DFT results

compound & symmetry & system & functional & remark & ionization potential [eV] & experiment \\
\hline
hexagonal Y2O3(0001) slab & P-3m1 & 17.7 Å film & LDA & - & 6.7 & - \\
rhombohedral ZnSiN2(11-20) slab & R3m & 6.2 Å film & PW91 & - & 5.6 & - \\
Zn5S4Se & R3m & (11-20) surface, 3.8 Å film & optB88-vdW & - & 6.3 & - \\
low cristobalite (SiO2) & - & (001) surface plane, 5.3 Å film & HSE06@PBE & - & 9.1 & SiO2 (amorphous): ionisation energy 9.4 eV \\
1T-SnSSe & - & atomically thin sheet, 5 layers & LDA & doubtful & 6.5 & - \\
HfS2 & - & atomically thin sheet & GGA-PBE & - & 6.6 & - \\
Sn2Sb2Se5 & Cm & (010) surface, 5.9 Å film & GGA-PBE & - & 4.8 & - \\
α-GeSe & Pnma & atomically thin sheet, 4 layers & HSE06@PBE & - & 4.8 & GeSe (orthorhombic layered, Pnma): ionisation energy 5.48 eV (XPS) \\
orthorhombic CaCl2(001) slab & Pnnm & 4.1 Å film & optB88-vdW & - & 8.0 & - \\
Cd4HgS5 & R3m & (11-20) surface, 4.1 Å film & r²SCAN & - & 6.1 & - \\
CdAs & Pbca & (010) surface, 11.7 Å film & HSE06@PBE & - & 4.9 & - \\
InP(110) slab & - & 8.4 Å film & LDA & - & 5.3 & ionisation energy 5.85 eV ((110) face, photoemission) \\
CdI2-type MgCl2 & - & atomically thin sheet, 4 layers & PBE+D3(BJ) & - & 8.0 & - \\
InBPAs & P3m1 & (11-20) surface, 5.6 Å film & r²SCAN & - & 5.1 & - \\
trigonal CdHgSTe(11-20) slab & P3m1 & 8.9 Å film & r²SCAN+D4 & - & 5.8 & - \\
bismoclite (BiOCl) & - & atomically thin sheet, 1 layer & LDA & - & 7.7 & - \\